DFT results

DFT (r2SCAN) run on VMnRu2 in P4/mmm finished: volume = 13.4 Å^3/atom
DFT (r2SCAN) run on Hf2NbZn2 in C2/m finished: volume = 18.0 Å^3/atom
DFT (r2SCAN) run on RbCuPu2S4 in Cmcm finished: volume = 24.6 Å^3/atom
DFT (r2SCAN) run on BaRh2Zn5 in Immm finished: volume = 20.0 Å^3/atom
r2SCAN+rVV10 run on YPSe2S2 in P-1 finished: volume = 24.8 Å^3/atom
DFT (r2SCAN) run on RbNaTlF3 in P21/m finished: volume = 20.1 Å^3/atom
r2SCAN+rVV10 run on GaBi in P4/nmm finished: volume = 26.9 Å^3/atom
DFT (r2SCAN) run on TaRh2Ir in P4/mmm finished: volume = 14.6 Å^3/atom
r2SCAN+rVV10 run on C4H10N8NiS2 in C2/c finished: volume = 9.5 Å^3/atom; vs experiment: volume 9.91 Å³/atom (295 K, diffraction)
DFT (r2SCAN) run on Pt8Si2B in C2/m finished: volume = 15.1 Å^3/atom
DFT (r2SCAN) run on Ra2ZnMoO6 in Fm-3m finished: volume = 13.9 Å^3/atom
r2SCAN+rVV10 run on Ba3NI3 in C2/m finished: volume = 40.2 Å^3/atom
DFT (r2SCAN) run on ZrCoBC in P4/nmm finished: volume = 10.5 Å^3/atom
DFT (r2SCAN) run on K3Ge2Nb3O13 in P-62m finished: volume = 13.8 Å^3/atom; vs experiment: volume 14.14 Å³/atom (diffraction)
DFT (r2SCAN) run on U2W2C3 in C2/m finished: volume = 14.4 Å^3/atom
DFT (r2SCAN) run on InAlSn2 in P4/mmm finished: volume = 24.6 Å^3/atom